- Ag2PdH4 (I4/mmm): PBEsol volume 10.2 Å³/atom
- Cd2ZnF6 (P-3m1): PBEsol volume 12.2 Å³/atom
- Li2TaNbO6 (R3), +3% uniaxial strain along [0001]: PET-OMAD-S (machine-learned potential) volume 10.6 Å³/atom
- awaruite (Ni3Fe), -1.5% biaxial strain parallel to (001): r²SCAN volume 10.7 Å³/atom; vs experimental value: unstrained Ni3Fe (Pm-3m): volume = 11.14 Å³/atom (diffraction)